DFT results

LaPd6Al12 (space group R-3m) / DFT-r2SCAN / plasma frequency: 2.83 eV / rms Fermi velocity ⟨v_F²⟩^(1/2): 4.01 ×10⁵ m/s / interconnect figure of merit ρλ: 27.5 ×10⁻¹⁶ Ω m² / smallest intraband plasma frequency: 2.80 eV / maximum plasma energy ħω_p: 2.88 eV / figure of merit ρλ along the optimal transport axis: 27.2 ×10⁻¹⁶ Ω m²
Cs$_{2}$HgAlBr$_{5}$ (space group #107) / r2SCAN+rVV10 / average QTAIM charge of Cs: 0.85 e / average QTAIM charge of Hg: -0.01 e / average QTAIM charge of Al: 2.34 e / average QTAIM charge of Br: -0.80 e
ZrTi$_{2}$Pd$_{9}$ (space group #123) / DFT-r2SCAN / plasma frequency: 2.15 eV / rms Fermi velocity ⟨v_F²⟩^(1/2): 2.97 ×10⁵ m/s / interconnect figure of merit ρλ: 39.6 ×10⁻¹⁶ Ω m² / smallest intraband plasma frequency: 1.68 eV / maximum plasma energy ħω_p: 2.35 eV / figure of merit ρλ along the optimal transport axis: 35.4 ×10⁻¹⁶ Ω m²
copper(II) tungstate (space group #2) / r2SCAN+U / largest spin magnetic moment in an atom-centered sphere: 0.72 μB [experiment: CuWO4 (triclinic cuproscheelite, P-1): ordered moment = 0.67 μB (for Cu)]
Li$_{5}$PuO$_{5}$ (space group #12) / DFT-r2SCAN / volume per atom: 10.9 Å³/atom
Pb$_{12}$Ta$_{9}$O$_{20}$F$_{29}$ (space group #87) / DFT-r2SCAN / formation enthalpy: -2.88 eV atom⁻¹
AuZn$_{11}$In (space group #12) / DFT-r2SCAN / mean Au Bader volume: 21.7 Å^3 / mean Zn Bader volume: 14.8 Å^3 / mean In Bader volume: 23.3 Å^3
ScHfRuZn (space group #99) / DFT-r2SCAN / Im ε$_{inter}$ at ħω = 0.5 eV: 12 / Im ε$_{inter}$ at ħω = 0.75 eV: 11 / Im ε$_{inter}$ at ħω = 1 eV: 14 / Im ε$_{inter}$ at ħω = 1.25 eV: 17 / Im ε$_{inter}$ at ħω = 1.5 eV: 23 / Im ε$_{inter}$ at ħω = 2 eV: 23